Simulation summary

compound	symmetry	case	theory	remark	volume [Å³ per atom]	experiment
alpha-Ge	-	-	GGA-PBE	-	24.0	volume 22.64 Å³/atom (298 K, diffraction)
TaSbNb2C2S2	Pmn21	2/2 superlattice	GGA-PBEsol	-	14.3	-
YOCl	P4/nmm	-	SevenNet-0 (machine-learned potential)	-	17.4	volume 16.75 Å³/atom (diffraction)
LaYAl2O6	R32	1 + 1 superlattice	GGA-PBE	-	10.9	-
ordered ZnSe0.5Te0.5	Pmn21	-	Stillinger-Weber (force field)	-	25.6	-
PtPdTe4	P2/m	-	AM05	-	24.6	-
Ga4PAsBiSb	Cm	1/1 superlattice	DFT-LDA	-	25.3	-
ordered Hf0.25Zr0.25Ti0.5N	Cm	1/1 superlattice	MACE-MPA-0 (machine-learned potential)	-	10.9	-
TiMoSe2S2	P3m1	4/4 superlattice	rev-vdW-DF2	-	19.7	-
GaAlN2	I-42d	-	PET-MAD-S 1.6 (machine-learned potential)	-	10.9	-
TiMoSe4	P-6m2	-	GFN1-xTB (tight binding)	doubtful: it relaxed to a cell whose proportions differ from the given one's by over 8%	19.8	-
ordered Sn0.5Ge0.5C	P-4m2	-	PET-MAD-S 1.6 (machine-learned potential)	-	13.9	-